PBEsol gives BaSr (Pm-3m) a DOS near EF (about ±0.4 eV) of 1.447 states/eV per atom, a GH of 6.06 GPa, an E_VRH of 15.29 GPa, a ΔE_mix vs. Im-3m Sr and Im-3m Ba of 0.821 meV per atom, a VRH Poisson's ratio of 0.262 and a longitudinal sound velocity vl (polycrystalline) of 2.352 km/s. WC gives GaBP2 (11-20) (P3m1) (7.1 Å thick film) (remark: doubtful: it includes the strain energy of another functional's geometry) a surface energy γ of 0.66 J/m^2. PBE gives θ-Al2Cu (101) (5.7 Å thick film) a surface energy γ of 1.10 J/m^2. r²SCAN gives a neutral sulfur-on-selenium antisite defect (S_Se) in LuNaSSe (I4_1md) (32-atom cell, chemical potentials of the pure elements) a formation energy E_f of -0.40 eV. RPBE predicts that the (11-20) surface of InGaTe2 (R-3m) (4.2 Å film) (remark: doubtful: it includes the strain energy of another functional's geometry) has a surface energy γ of -0.11 J/m^2. vdW-DF-C09 predicts that vacancy-ordered double perovskite Cs2WCl6 (Fm-3m) has a DOS near EF (about ±0.2 eV) of 1.427 states/eV per atom. PBE0@PBE gives wurtzite aluminium antimonide (10-10) (11.3 Å thick film) a valence band maximum below the vacuum level of 5.52 eV. Measurements on AlSb (phase not stated) find an ionisation energy of 5.22 eV (photothreshold). LDA (VWN) predicts that Au3Mg2 (0001) (P-3m1) (16.8 Å thick film) (remark: doubtful: it includes the strain energy of another functional's geometry) has a surface energy γ of 0.83 J/m^2. LDA predicts that Co2NiSi6 (11-20) (P-3m1) (7.5 Å thick film) has an electron work function of 5.17 eV. BLYP gives WMo4 (100) (C2/m) (19.4 Å thick film) an electron work function of 3.47 eV. r²SCAN gives Ti2WSi3Ge3 (C2) a mean interatomic distance between germanium and its 10 nearest neighbouring atoms of 2.699 Å and a mean interatomic distance between silicon and its 10 nearest neighbouring atoms of 2.697 Å. PBE predicts that Mg2SnZrO6 (I4/m) (remark: doubtful: it includes the strain energy of another functional's geometry) has a ΔEf of -2.28 eV per atom. PBEsol predicts that Hf2GaSi (100) (Pmn2_1) (3.7 Å thick film) has a DOS near EF (about ±0.2 eV) of 1.118 states/eV per atom. PBEsol gives CoCu (100) (C2/m) (8.2 Å thick film) a calculated band gap of 0.00 eV. r²SCAN gives NiPd3AgCuIn2 (Pm) a volume of 15.4 Å3/atom. PBE gives Mn3Ni6InGa2 (P-3m1) a volume of 12.8 Å3/atom. r²SCAN predicts that substitutional tantalum on the hafnium site (Ta_Hf) in CdI2-type hafnium(IV) selenide (1 out of 9) (remark: doubtful) has a M_tot per cell of 0.493 μB and a maximum local spin moment of 0.185 μB. PBE gives a neutral missing nickel atom (v_Ni) in RuPd2NiGe2 (P-4m2) (supercell size: 24 atoms) a DOS near EF (about ±0.4 eV) of 0.532 states/eV per atom. r²SCAN predicts that InGa5Al2P6Sb2 (Fmm2) has a mean interatomic distance between indium and its 4 nearest neighbouring atoms of 2.545 Å. PBE gives MgIn (P4/mmm) a volume of 23.3 Å3/atom. Experiment gives it a volume of 23.03 Å³/atom (diffraction). r²SCAN gives Nb2CN (100) (Imm2) (6.0 Å thick film) a DOS near EF (about ±0.2 eV) of 0.586 states/eV per atom. PBEsol gives a neutral missing sodium atom (v_Na) (site 1 of 2) in Na2H6SeSO10 (P1) (supercell size: 40 atoms) a M_tot per cell of 1 μB and a maximum local spin moment of 0.115 μB. LDA gives Li2TaNbO6 (R3) a direction-averaged optical dielectric constant of 5.463, a static refractive index n(0) averaged over directions of 2.337 and a Δn (ne − no) of 0.021. PBE+D3(BJ) predicts that Ga2Al4As3Sb3 (Pm) has an average electron effective mass of 0.06 mₑ. PBE gives a neutral aluminum-on-gallium antisite defect (Al_Ga) (site 1 of 3) in Ga3AlO6 (R3) (40-atom cell, chemical potentials of the pure elements) a formation energy E_f of -2.88 eV. PBE0@PBE predicts that α-quartz silicon(IV) oxide (0001) (5.5 Å thick film) has a CBM depth below vacuum of 3.84 eV. Experiment gives SiO2 (amorphous) an electron affinity of 0.9 eV (300 K, approximate). r²SCAN gives a (10-10) film of WMoGe2 (with a thickness of about 8 Å) an electron work function of 4.46 eV. PBE+D3(BJ) predicts that P substituting for S (site 2 of 3) in Zr2S3Se (P3m1) (1 in 12) has a unit-cell parameter a of 3.623 Å, a lattice parameter c of 11.90 Å, a mean dopant–neighbour distance over the 3 closest atoms of 2.500 Å and a change in cell volume per atom of 1.280 %. HSE06@PBE gives B3AlN4 (11-20) (P3m1) (6.7 Å thick film) a CBM depth below vacuum of 2.72 eV. LDA gives ScLa2FeO6 (R-3) (remark: not the ground state) a net magnetization of 0.50 μ_B/atom. PBEsol predicts that Ge3Si (010) (Imm2) (13.1 Å thick hydrogen-passivated film) has a CBM depth below vacuum of 3.88 eV. r²SCAN gives AlBNSb (R3m) a unit-cell parameter a of 3.411 Å and a lattice parameter c of 17.32 Å.